Computed values

[PET-MAD-S 1.6+D3(BJ) (machine-learned potential)] LiGaS2 in I-42d: frequency of the lowest Γ-point optical mode (negative values denote imaginary frequencies) = 119.3 cm⁻¹
[r2SCAN] orthorhombic CsAuMnTe₂ in Cmme, #67, ferromagnetic alignment: magnetization M = 1.00 μB/atom
[HSE06] hexagonal AuRhSe₂ in P6₃/mmc, #194, under +6.75% shear between [0001] and [112̄0]: ⟨dNN⟩ = 2.436 Å, distance from gold to the closest atom in its first coordination shell = 2.425 Å, maximum first-shell Au–neighbour separation r_max = 2.425 Å
[r2SCAN] orthorhombic FeCoO₄ in Imm2, #44 (remark: doubtful): cell volume per atom = 8.6 Å3/atom
[r2SCAN] monoclinic Ti₃Cu₂Al₄ in C2/m, #12: electronic density of states near the Fermi level (within about 0.2 eV) = 0.549 states/eV per atom
[PET-MAD-S 1.6+D3(BJ) (machine-learned potential)] monoclinic Ag₂ZnSnSTe₃ in Cm, #8, (001) plane strained biaxially by -2%: cell volume per atom = 28.6 Å3/atom
[HSE06] orthorhombic scandium niobate in Cmmm, #65, ε = +1.6% along [100], all other strain components zero: computed lowest direct band-gap energy E_dir = 3.693 eV, hole effective mass (harmonic mean over directions) = 1.997 mₑ [experimental value: unstrained ScNbO4 (monoclinic wolframite-type, P2/c): band gap = 4.8 eV (powder, UV-vis diffuse reflectance)]
[HSE06] trigonal Hf₄VS₈Te₂ in P3m1, #156 (remark: doubtful: it includes the strain energy of another functional's geometry): heat of formation = -1.47 eV atom⁻¹
[PBEsol] tetragonal Ba₃ZnAs₂O in P4/mmm, #123: hole effective mass (harmonic mean over directions) = 0.242 mₑ, elastic stiffness c11 = 51.92 GPa, elastic stiffness c12 = 20.61 GPa, elastic stiffness c13 = 13.26 GPa, elastic stiffness c33 = 139.0 GPa
[SevenNet-0+D3(BJ) (machine-learned potential)] trigonal Ca₂CdO₃ in P3̄m1, #164: cell volume per atom = 13.6 Å3/atom
[LDA] tetragonal ScRu₂Co in P4/mmm, #123: heat of formation = -0.05 eV atom⁻¹
[rVV10] triclinic C₁₂H₄I₄Se₂S₄ in P1̄, #2 (remark: doubtful: the cell isn't fully relaxed): cell volume per atom = 17.8 Å3/atom
[r²SCAN+D3(BJ)-ATM] CCl3F3Si in C2/m, +1.6% uniaxial strain along [100] (remark: doubtful): hole effective mass (harmonic mean over directions) = 2.861 mₑ
[r2SCAN] WMoS₃Te, nanosheet, strained +3.2% along both in-plane axes (remark: doubtful): EA = 5.00 eV
[HSE12] rhombohedral Sc₄RhCo₂Hg in R3̄m, #166, (0001) plane strained biaxially by -2.4%: computed band gap Eg = 0.00 eV
[LDA] CClF3 in Cmc21 (remark: doubtful: it includes the strain energy of another functional's geometry): heat of formation = -1.61 eV atom⁻¹
[optB86b-vdW] RbK4AgAs2 in R-3m: computed band gap Eg = 0.62 eV
[PBEsol] CoCu4Al7 in Cmm2, at 16 GPa: electronic density of states near the Fermi level (within about 0.4 eV) = 0.376 states/eV per atom
[MACE-MPA-0 (machine-learned potential)] rhombohedral strontium hafnium sulfide in R3̄, #148: incompressibility = 55 GPa
[OFR2] double perovskite La₂ZnIrO₆: magnetization M = 0.10 μB/atom
[EAM (force field)] monoclinic Fe₃Pt₈ in C2/m, #12 (remark: without LO-TO splitting): highest phonon wavenumber at q = 0 (without LO–TO splitting) = 209 cm⁻¹
[LDA] trigonal FeCoAl in P3m1, #156: heat of formation = -0.39 eV atom⁻¹
[LDA] tetragonal HfIr in P4/mmm, #123: θD from the mean sound velocity = 256.3 K
[PET-OMat-S (machine-learned potential)] monoclinic KZnSbBr₂Cl₄ in C2, #5: Voigt–Reuss–Hill shear modulus = 5.13 GPa, polycrystalline Young's modulus (Hill) = 13.79 GPa, Poisson's ratio (Hill) = 0.343, longitudinal sound velocity vl (polycrystalline) = 2.665 km/s, polycrystalline transverse sound velocity = 1.303 km/s, θD from the mean sound velocity = 136.9 K
[r2SCAN] tetragonal Ca₂Ni₂O₅ in P4/mmm, #123: cell volume per atom = 11.0 Å3/atom
[MVS] Zn2Ge2PAs3 in Amm2: computed band gap Eg = 0.00 eV
[r2SCAN] monoclinic Sr₂FeCuO₄ in C2/m, #12, at 4.5 GPa: cell volume per atom = 14.1 Å3/atom
[r²SCAN+rVV10] bulk Janus 2H-MoSSe: incompressibility = 47 GPa
[TASK] tetragonal CaAgTeF in P4/nmm, #129: computed band gap Eg = 2.64 eV
[r²SCAN+D4] rhombohedral Al₇PAs₂Sb₄ in R3m, #160, at 2 GPa (remark: doubtful): electron band mass = 0.20 mₑ
[WC] hexagonal Hf₃Zr₃CoBi₂ in P6̄2m, #189: electronic density of states near the Fermi level (within about 0.2 eV) = 0.785 states/eV per atom
[OFR2] orthorhombic Ti₅C₄N in Immm, #71: electronic density of states near the Fermi level (within about 0.2 eV) = 0.196 states/eV per atom